Simulation summary

Calculations on InGaAsSb in Pmm2 (+0.75% biaxial strain in the (010) plane) with SCAN yield a volume of 28.8 Å³/atom.
With GGA-PBE, we obtain for Ta3Si4C5Ge2 in Cm a volume of 13.8 Å³/atom.
Calculations on Pb<sub>4</sub>SnS<sub>5</sub> (lead tin sulfide) in I4/mmm with GGA-PBE yield a volume of 26.8 Å³/atom.
Calculations on Sc<sub>2</sub>O<sub>2</sub>Se in I4/mmm with GGA-PBE yield a volume of 15.0 Å³/atom.
Calculations on TiMoS<sub>4</sub> (titanium molybdenum sulfide) in P-6m2 (+1.5% (0001) biaxial strain) with GFN1-xTB (tight binding) (remark: doubtful: it relaxed to a cell whose proportions differ from the given one's by over 8%) yield a volume of 18.0 Å³/atom.
With BLYP, we obtain for intermetallic LiPd<sub>2</sub>Sn in Fm-3m a volume of 17.0 Å³/atom. Experimentally, it has a volume of 15.36 Å³/atom (diffraction).
With GGA-PBE, we obtain for TiBrCl in P4/nmm a volume of 22.6 Å³/atom.
Calculations on intermetallic Y<sub>2</sub>AgGa in P4/mmm (external pressure of 3 GPa) with LAK yield a volume of 23.6 Å³/atom.
With GGA-PBEsol, we obtain for YScNb<sub>2</sub>O<sub>8</sub> (yttrium scandium niobium oxide) in P2 (-0.75% (001) biaxial strain) a volume of 11.4 Å³/atom.
Calculations on NbP (niobium phosphide) in I4<sub>1</sub>md with GGA-PBEsol yield a volume of 15.5 Å³/atom.
With PET-OMat-S (machine-learned potential), we obtain for CdMnAsCl in R3m (+2% (10-10) biaxial strain) (remark: not the ground state) a volume of 28.1 Å³/atom.
Calculations on L12 TaIr3 in Pm-3m (+2.25% biaxial strain in the (001) plane) with vdW-DF-C09 yield a volume of 15.1 Å³/atom. In experiments on unstrained TaIr3 (Pm-3m), the volume is 14.70 Å³/atom (diffraction).
Calculations on HfP<sub>2</sub>S<sub>6</sub> in Fdd2 (+1% (001) biaxial strain) with GGA-PBEsol yield a volume of 27.5 Å³/atom.
With PBE+D3(BJ), we obtain for CuBiSCl2 in Cmcm a volume of 21.3 Å³/atom. Experimentally, it has a volume of 21.81 Å³/atom (diffraction).
With GFN1-xTB (tight binding), we obtain for ordered Sn<sub>0.125</sub>Ge<sub>0.875</sub> in Cm a volume of 25.2 Å³/atom.
Calculations on GaAl<sub>2</sub>B<sub>2</sub>As<sub>5</sub> in Imm2 (-2% uniaxial deformation along [100]) with MACE-MPA-0+D3(BJ) (machine-learned potential) yield a volume of 18.5 Å³/atom.
With GGA-PBE, we obtain for ordered Hg<sub>0.25</sub>Zn<sub>0.75</sub>O in P3m1 a volume of 13.6 Å³/atom.
With rev-vdW-DF2, we obtain for GaPbTe (gallium lead telluride) in R-3m a volume of 32.2 Å³/atom.
With Tersoff (force field), we obtain for ordered Ge<sub>0.3</sub>Si<sub>0.7</sub> in Cm a volume of 20.8 Å³/atom.
With r²SCAN, we obtain for CuCdInO<sub>3</sub> (copper cadmium indium oxide) in P3m1 (external pressure of 10 GPa) a volume of 11.5 Å³/atom.
With GGA-PBEsol, we obtain for intermetallic Ni<sub>2</sub>In<sub>3</sub> in P-3m1 (external pressure of 9 GPa) a volume of 16.2 Å³/atom. In the lab, Ni2In3 (P-3m1) at ambient pressure shows a volume of 17.65 Å³/atom (diffraction).
Calculations on ordered Sc<sub>0.5</sub>In<sub>0.5</sub>N in R-3m with r²SCAN yield a volume of 12.1 Å³/atom.
Calculations on CsCl-type AlCo with DFT-LDA yield a volume of 11.0 Å³/atom.
Calculations on ordered W<sub>0.25</sub>Mo<sub>0.75</sub> in P2/m (+1.5% (001) biaxial strain) with SevenNet-l3i5 (machine-learned potential) yield a volume of 16.1 Å³/atom.
With PBE+D3(BJ), we obtain for SrIBr in P4/nmm (external pressure of 0.5 GPa) a volume of 36.7 Å³/atom.
With PET-OMat-S (machine-learned potential), we obtain for TaVAsP in Imm2 a volume of 15.7 Å³/atom.
Calculations on intermetallic Li<sub>2</sub>Sn<sub>5</sub> in P4/mbm with PET-OMAD-S (machine-learned potential) yield a volume of 22.9 Å³/atom. Experiment gives Li2Sn5 (P4/mbm) a volume of 23.56 Å³/atom (diffraction).
With GGA-PBE, we obtain for ordered PtGe<sub>0.375</sub>Si<sub>0.625</sub> in Pm (+2% uniaxial deformation along [100]) a volume of 16.1 Å³/atom.
Calculations on Ge5S4Se6 in P-3m1 (+2.4% biaxial strain in the (0001) plane) with DFT-LDA yield a volume of 20.3 Å³/atom.
With DFT-LDA, we obtain for ZnIn2Te4 in I-4 a volume of 32.2 Å³/atom.
Calculations on CaSrZr2O6 in Amm2 with rigid-ion Morse (force field) yield a volume of 14.3 Å³/atom.
Calculations on Ge<sub>2</sub>SbGaTe<sub>5</sub> in P3m1 with DFT-LDA yield a volume of 26.4 Å³/atom.